{"compound": "Y3LuO6", "space_group": "P3m1", "method": "DD-RSH-CAM", "calculated band gap [eV]": 7.20}
{"compound": "At2I", "space_group": "C2", "method": "r2SCAN+D3(BJ)", "hole effective mass m_h* harmonically averaged over directions [m0]": 1.455, "Voigt–Reuss–Hill shear modulus [GPa]": 4.58, "Young's modulus (Voigt–Reuss–Hill average) [GPa]": 12.01, "Poisson's ratio (Hill)": 0.311}
{"compound": "Cs2Fe4Se3S", "space_group": "Amm2, no. 38", "method": "HSE06", "calculated band gap [eV]": 0.00}
{"compound": "Pd3Zn", "space_group": "I4/mmm", "method": "HSE06", "remark": "without LO-TO splitting", "maximum zone-center phonon frequency (no LO-TO splitting) [cm-1]": 213}
{"compound": "TaAsO", "space_group": "P21/c, no. 14", "method": "r²SCAN", "remark": "without LO-TO splitting", "maximum zone-center phonon frequency (no LO-TO splitting) [cm-1]": 625}
{"compound": "RhCd", "space_group": "P213, no. 198", "method": "HSE06", "E_f [eV atom⁻¹]": 0.01}
{"compound": "NaCaIrH6", "space_group": "F-43m, no. 216", "method": "MACE-MPA-0 (machine-learned potential)", "E_f [eV atom⁻¹]": -0.62}
{"compound": "LiNbO3-type NiPbO3", "method": "r²SCAN", "remark": "doubtful: the cells may be in different spin or electronic states, so their differences needn't come from the stated change", "E_f [eV atom⁻¹]": -0.96}
{"compound": "Mg2CdZnS4", "space_group": "P-42m", "method": "r²SCAN", "lowest optical-branch frequency at the BZ center (negative for an imaginary mode) [cm-1]": 70.80, "one-third of the trace of the high-frequency dielectric tensor": 4.540, "static refractive index n(0) averaged over directions": 2.131, "refractive index difference n_e − n_o": -0.028}
{"compound": "Pb5Ge2Si3", "space_group": "Imm2", "system": "on the lattice of Sn5Ge2Si3", "method": "HSE06", "N(E) within ~0.2 eV of E_F [states/eV per atom]": 0.162}
{"compound": "Ga2AlBSb4", "space_group": "P-42m, no. 111", "method": "HSE06", "calculated band gap [eV]": 0.57}
{"compound": "MgY2HfO6", "space_group": "R-3, no. 148", "method": "PBEsol", "electron effective mass [m0]": 0.61}
{"compound": "SiCl3", "space_group": "R-3, no. 148", "method": "r2SCAN+rVV10", "calculated band gap [eV]": 5.61}
{"compound": "Ge2As2Te5", "space_group": "P-3m1, no. 164", "system": "-2.4% biaxial strain in the (10-10) plane", "method": "LDA", "E(ε) − E(0) [meV/atom]": 9.321, "direction-averaged in-plane stress σ_ip (positive for tension) [GPa]": -2.415}
{"compound": "α-GeSe", "system": "-1% uniaxial strain along [010]", "method": "PBEsol", "calculated minimum direct energy gap [eV]": 0.705, "measured": "unstrained GeSe (Pnma): smallest direct gap 1.15 eV (single crystal, room-temperature absorption)"}
{"compound": "BaAg2SiSe4", "space_group": "I-42m, no. 121", "method": "r²SCAN", "E_f [eV atom⁻¹]": -0.93}
{"compound": "TlIn3H4O4", "space_group": "P1, no. 1", "method": "r2SCAN+D3(BJ)", "E_f [eV atom⁻¹]": -0.73}
{"compound": "MgLu2SiO6", "space_group": "R-3", "method": "r²SCAN", "E_f [eV atom⁻¹]": -3.38}
{"compound": "In3AlP2As2", "space_group": "Amm2", "method": "HSE06", "calculated band gap [eV]": 1.29}
{"compound": "Sc2AgSn", "space_group": "Fm-3m, no. 225", "method": "PBEsol", "lowest optical-branch frequency at the BZ center (negative for an imaginary mode) [cm-1]": 85.83, "electron mean free path λ (300 K) [nm]": 2.023}
{"compound": "In2Al3As4Sb", "space_group": "Cm", "method": "LDA", "E_f [eV atom⁻¹]": -0.32}
{"compound": "CaZnGa3", "space_group": "I-4m2", "method": "PET-OMat-S (machine-learned potential)", "elastic constant C44 [GPa]": 27.42, "Poisson's ratio (Hill)": 0.277, "polycrystalline longitudinal elastic wave velocity v_l [km/s]": 4.055, "transverse sound velocity v_t of the polycrystalline aggregate [km/s]": 2.251, "Debye characteristic temperature from elastic data [K]": 275.1}
{"compound": "Ba2VO4", "space_group": "I4/mmm, no. 139", "system": "+3% biaxial strain in the (100) plane", "method": "PBEsol+SOC", "N(E) within ~0.2 eV of E_F [states/eV per atom]": 0.552, "maximum site-projected spin moment [μB]": 0.726, "largest single-atom μ_orb (magnitude) [μB]": 0.044}
{"compound": "hR24-WB3", "method": "TM", "E_f [eV atom⁻¹]": -0.31}
{"compound": "PdCu3", "space_group": "Cmcm", "method": "PET-OMat-S (machine-learned potential)", "E_f [eV atom⁻¹]": -0.07}
{"compound": "Rb2CdF2I2", "space_group": "I4/mmm", "system": "-0.5% biaxial strain in the (001) plane", "method": "r²SCAN", "a-axis length [Å]": 4.791, "lattice parameter c [Å]": 17.43, "crystal density [g/cm^3]": 4.775, "avg. NN distance r_NN [Å]": 2.702, "min. Rb–1NN distance [Å]": 3.004, "largest Rb–ligand distance in the first coordination shell [Å]": 3.004}
{"compound": "TiMnCoSn", "space_group": "F-43m, no. 216", "system": "-1.5% biaxial strain in the (001) plane", "method": "HISS", "volume [Å³/atom]": 13.1}
{"compound": "ScAlB4", "space_group": "P6/mmm, no. 191", "system": "2 + 2 superlattice", "method": "PBEsol", "N(E) within ~0.4 eV of E_F [states/eV per atom]": 0.190}
{"compound": "IrSiSe", "space_group": "P21/c", "method": "PBEsol", "Debye characteristic temperature from elastic data [K]": 394.9}
{"compound": "Ag6N2O6SeS", "space_group": "R3", "method": "HSE06", "calculated band gap [eV]": 2.36}
{"compound": "CuAg3Br4Cl4", "space_group": "C2/m", "method": "LDA", "N(E) within ~0.4 eV of E_F [states/eV per atom]": 0.801, "maximum site-projected spin moment [μB]": 0.001}
{"compound": "CaIrCoSi2", "space_group": "I-4m2, no. 119", "method": "r²SCAN", "volume [Å³/atom]": 15.8}